DFT results

With HSE06@PBE, we obtain for InSbO4 (space group P3121) a computed min. direct gap of 3.329 eV.
Calculations on ZrPdSn (space group F-43m) (+1.5% biaxial strain in the (111) plane, other dimensions held) with GGA-PBE yield a lowest optical phonon frequency at Γ (imaginary shown as negative) of 157.4 cm-1.
Calculations on VCoNiSi6 (space group I4mm) (+2% biaxial strain in the (001) plane) with MACE-MPA-0 (machine-learned potential) yield an elastic strain energy of 4.920 meV/atom and an average in-plane stress (σ<sub>xx</sub> + σ<sub>yy</sub>)/2 (tensile > 0) of 2.954 GPa.
With LAK, we obtain for an ultrathin sheet of Bi<sub>2</sub>SrO<sub>4</sub> (+1.5% biaxial strain in its plane) an E<sub>vac</sub> − E<sub>CBM</sub> of 1.83 eV.
Calculations on cubic SnMg<sub>4</sub>SiO<sub>8</sub> (space group F-43m) with GGA-PBE (remark: doubtful) yield a direction-averaged hole mass m<sub>h</sub> (harmonic mean) of 3.459 m0.
With SCAN, we obtain for monoclinic ordered Ta<sub>0.5</sub>Nb<sub>0.5</sub>W (space group P2/m) a density of states N(E) averaged over approximately E<sub>F</sub> ± 0.4 eV of 0.698 states/eV per atom.
With MACE-MPA-0 (machine-learned potential), we obtain for orthorhombic HfSnSi<sub>2</sub>O<sub>8</sub> (space group Imm2) a lowest optical phonon frequency at Γ (imaginary shown as negative) of -143.9 cm-1.
With PBE0@PBE, we obtain for orthorhombic BiSeCl (space group Pnma) (at 3 GPa) (remark: doubtful: the cell's symmetry or starting geometry may have kept it from a lower structure) a computed band gap of 2.97 eV.
With LDA, we obtain for orthorhombic V<sub>2</sub>TiNbO<sub>8</sub> (space group Imm2) a ρ of 5.084 g/cc, a mean NN distance of 1.902 Å, an a-axis lattice constant of 6.448 Å, a unit cell dimension b of 6.492 Å, a length of lattice vector c of 5.784 Å and a mean distance between the niobium site and the 6 closest atoms of 1.975 Å.
Calculations on tetragonal Co<sub>2</sub>W (space group I4/mmm) with GGA-PBEsol yield a density of states N(E) averaged over approximately E<sub>F</sub> ± 0.2 eV of 1.394 states/eV per atom, an average Fermi velocity of 1.901 10⁵ m/s and a maximum local spin moment of 0.124 μB.
With RPBE, we obtain for trirutile Ta<sub>2</sub>MgO<sub>6</sub> a direction-averaged hole mass m<sub>h</sub> (harmonic mean) of 1.877 m0.
Calculations on BaTiO3 (space group Pm) (+0.5% biaxial strain in the (001) plane) with GGA-PBE yield a mean atomic volume of 13.4 A^3/atom. As measured, unstrained BaTiO3 (R3m) has a volume of 12.84 Å³/atom (diffraction).
With PET-OMat-S (machine-learned potential), we obtain for trigonal Ta<sub>2</sub>LiNaO<sub>4</sub> (space group P-3m1) (+1.6% biaxial strain in the (0001) plane, other dimensions held) an elastic strain energy of 8.341 meV/atom and an average in-plane stress (σ<sub>xx</sub> + σ<sub>yy</sub>)/2 (tensile > 0) of 7.671 GPa.
Calculations on monoclinic NiPtIr<sub>2</sub>Si<sub>4</sub> (space group Pm) (-2.4% biaxial strain in the (100) plane, other dimensions held) with GGA-PBE (remark: doubtful) yield an elastic strain energy of 23.56 meV/atom.
With GGA-PBE, we obtain for tetragonal V<sub>2</sub>ZrN<sub>3</sub> (space group I4/mmm) a mean atomic volume of 10.1 A^3/atom.
With r²SCAN, we obtain for trigonal ScBiAu<sub>2</sub>O<sub>4</sub> (space group P-3m1) (on the lattice of Au2BiGaO4) a direction-averaged hole mass m<sub>h</sub> (harmonic mean) of 0.429 m0.
With r²SCAN, we obtain for half-Heusler CoTiSb a direction-averaged hole mass m<sub>h</sub> (harmonic mean) of 0.706 m0. Experiment gives it a hole mass of 1.9 m_e (half-Heusler C1b, single crystal, heavy holes, ARPES).
Calculations on orthorhombic InSbS<sub>4</sub> (space group Cmmm) (at 4 GPa) with optB88-vdW (remark: doubtful) yield a density of states N(E) averaged over approximately E<sub>F</sub> ± 0.2 eV of 0.173 states/eV per atom.
Calculations on CuAu-ordered GaSb<sub>0.5</sub>As<sub>0.5</sub> (space group P-4m2) (+1.6% biaxial strain in the (110) plane, other dimensions held) with SCAN yield a computed band gap of 0.00 eV. When unstrained GaSb0.5As0.5 (alloy, F-43m) is measured, the band gap is 0.81 eV.
Calculations on tetragonal Co<sub>6</sub>WTi (space group P4/mmm) with EAM (force field) yield a G<sub>H</sub> of 46.70 GPa, an isotropic Young's modulus in the Voigt–Reuss–Hill (VRH) scheme of 128.3 GPa, a second-order elastic constant C<sub>11</sub> of 283.5 GPa, a second-order elastic constant C<sub>12</sub> of 74.21 GPa, a second-order elastic constant C<sub>13</sub> of 162.2 GPa and a second-order elastic constant C<sub>33</sub> of 173.1 GPa.
With PET-OMat-S (machine-learned potential), we obtain for monoclinic Cu<sub>4</sub>AgCo (space group Cm) a ΔH<sub>f</sub> of 0.19 eV per atom.
Calculations on Mo2SeTe3 (space group P-6m2) (+1% biaxial strain in the (0001) plane) with rev-vdW-DF2 yield a mean atomic volume of 24.4 A^3/atom.
With r²SCAN, we obtain for zinc-blende HgSe (+1.2% biaxial strain in the (111) plane) a computed band gap of 0.00 eV. In the lab, unstrained HgSe (F-43m) shows a band gap of 0.0 eV (zero-gap material).
Calculations on tetragonal InAu<sub>2</sub> (space group I4/mmm) with GGA-PBEsol yield a bulk modulus K of 115 GPa.